DFT results

In the lab, Ti (P63/mmc) shows a plasma energy of 2.52 eV (Drude fit by eye to infrared optical constants). PBEsol gives alpha-titanium an average DOS within approximately ±0.2 eV of the Fermi level of 1.056 states/eV per atom, a direction-averaged ωp of 3.939 eV, a bare in-plane plasma frequency ωp,ab of 3.895 eV, a ħω_p,c of 4.024 eV, a bulk resistivity × MFP, directional mean of 11.38 10⁻¹⁶ Ω m² and a resistivity–mean free path product in the basal plane of 12.46 10⁻¹⁶ Ω m².